Crystal; Symmetry; System; Method; Remark; Result; experiment
Al5GaN6; P31m, no. 157; -1.5% axial strain in the [0001] direction; GGA-PBEsol; without LO-TO splitting; top optical phonon 730 cm-1; -
CdNi2O4; I41/a, no. 88; -; GGA-PBEsol; -; volume 10.8 Å³/atom; -
HfSn2STe4Se; -; ultrathin sheet; SevenNet-0 (machine-learned potential); doubtful: it relaxed to a cell whose proportions differ from the given one's by over 8%; energy of formation -0.51 eV/atom; -
ferroelectric orthorhombic ZrO2; -; -; GW (G0W0@PBE); -; theoretical band gap 5.37 eV; ZrO2 (phase not stated): band gap = 5.8 eV (gate oxide)
monoclinic BaBiO3; C2/m, no. 12; -; GGA-PBE; -; density of states within about 0.2 eV of the Fermi level 0.040 states/eV per atom; -
NiIn2TiO6; P-6m2, no. 187; -; r²SCAN; -; density of states within about 0.2 eV of the Fermi level 0.143 states/eV per atom; -
NiAl5; C2/m, no. 12; -; WC; -; theoretical band gap 0.00 eV; -
wurtzite InN; P63mc; -; PBE+D3(BJ); -; volume 15.8 Å³/atom; volume = 15.39 Å³/atom (diffraction)
GdPt2Si2; I4/mmm, no. 139; -; GGA-PBEsol; -; volume 16.9 Å³/atom; GdPt2Si2 (P4/nmm): volume = 17.17 Å³/atom (diffraction)
AlB3As4; Imm2, no. 44; -; PBE+D3(BJ); -; volume 19.3 Å³/atom; -
ordered Ga0.75Al0.25P; Amm2, no. 38; (001) in-plane biaxial strain of +1%; PET-OMAD-S (machine-learned potential); -; "energy relative to the unstrained cell 1.484 meV/atom; mean in-plane stress, positive in tension 1.164 GPa"; -
InGaTe2; P-6m2; -; PBE+D3(BJ); -; "shear modulus (Hill average) 14.85 GPa; Young's modulus (Hill average) 37.08 GPa; elastic constant C11 59.68 GPa; elastic constant C12 17.35 GPa; elastic constant C13 10.22 GPa; elastic constant C33 35.35 GPa"; -